Y3Pd2Sn7 (R-3m)
functional: GGA-PBEsol
formation energy per atom: -0.41 eV atom⁻¹

InSb-I, +0.8% biaxial strain in the (110) plane
functional: r²SCAN
atomic volume: 35.6 Å³ per atom
observed: unstrained InSb (F-43m): volume = 33.85 Å³/atom (diffraction)

AuPtK5O2 (P4/mmm)
functional: AM05
formation energy per atom: -0.74 eV atom⁻¹

BiGa3Te2 (I4/mmm)
functional: MACE-MPA-0 (machine-learned potential)
incompressibility: 42 GPa

Ru3Ni2 (Immm)
functional: HSE
atomic volume: 12.3 Å³ per atom

Co2CuAl4 (C2/m)
functional: r²SCAN
density of states within about 0.2 eV of the Fermi energy: 0.495 states/eV per atom
degree of spin polarisation around EF: -46.42 %
modulus of rigidity (Hill average): 54.32 GPa
Young's modulus (Voigt–Reuss–Hill average): 140.2 GPa
largest atomic spin magnetic moment: 1.250 Bohr magnetons
Poisson's ratio (Hill): 0.290

Au4Ti (I4/m), +1% uniaxial strain along [100]
functional: EAM (force field)
atomic volume: 17.4 Å³ per atom

SnPtCoU2 (Pmc21)
functional: DFT-LDA
magnetization M: 0.46 μB per atom

Sr3SiO (Pnma)
functional: GGA-PBEsol
computed band gap Eg: 0.27 eV
observed: optical gap = 0.84 eV (from a Tauc plot for a direct gap, at room temperature, by diffuse reflectance, on a pressed powder)

Co3AgNi (Cm)
functional: EAM (force field)
remark: without LO-TO splitting
highest phonon wavenumber at q = 0 (without LO–TO splitting): 265 cm^-1

Ta3Sn (Pm-3n), at 8 GPa
functional: r²SCAN
density of states within about 0.2 eV of the Fermi energy: 1.053 states/eV per atom

NbNaO3 (P4mm)
functional: GGA-PBEsol
formation energy per atom: -2.59 eV atom⁻¹
observed: NbNaO3 (orthorhombic perovskite, Pbcm): formation enthalpy = -1299 kJ/mol (powder, 298 K, oxide melt solution calorimetry with thermochemical cycle)